filled skutterudite EuFe4Sb12: theory against experiment

Mean speed of sound
- calculated, r2SCAN: 2.96 km/s
- expt.: 2.79 km/s (filled skutterudite, powder, 57Fe nuclear inelastic scattering)

Lattice constant a
- calculated, PBE+U: 9.209 Å
- expt.: 9.17 Å (polycrystal, powder X-ray diffraction)

Net moment
- calculated, r2SCAN: 0 μB/atom
- calculated, PBE+U: 0.296 μB/atom
- expt.: 0.3 μB (saturation moment per atom, filled skutterudite)